1. ordered Sc0.25In0.5Al0.25N in #65, at p = 3 GPa: RS-DDH calculated E_g 2.10 eV
2. K5AuI2Br2 in #8: PBEsol static dielectric constant ε_0 5.8
3. hafnium titanium platinum sulfide (HfTiPtS6) in #156: evGW0@PBEsol calculated smallest direct gap 1.752 eV
4. β-GaS in #194: SevenNet-0+D3(BJ) (machine-learned potential) volume per atom 21.2 Å^3/atom [experimental value: volume = 21.57 Å³/atom (diffraction)]